| compound | symmetry | case | measured | functional | mean atomic volume [Å³ per atom] |
|---|---|---|---|---|---|
| trigonal CdMnTe2 | No. 164 | - | - | PET-OMat-S (machine-learned potential) | 26.8 |
| alpha-quartz SiO2 | P3121 | -1% biaxial strain in the (0001) plane | unstrained SiO2 (P3121): volume = 12.58 Å³/atom (diffraction) | Tersoff (force field) | 13.6 |
| 6H-SiC | P63mc | started as P63mc | volume = 10.36 Å³/atom (6-layer polytype, diffraction) | non-SCC DFTB (tight binding) | 10.5 |
| beta-GaInO3 | - | -1.5% (001) biaxial strain | unstrained GaInO3 (P63/mmc): volume = 11.42 Å³/atom (diffraction) | GGA-PBEsol | 12.1 |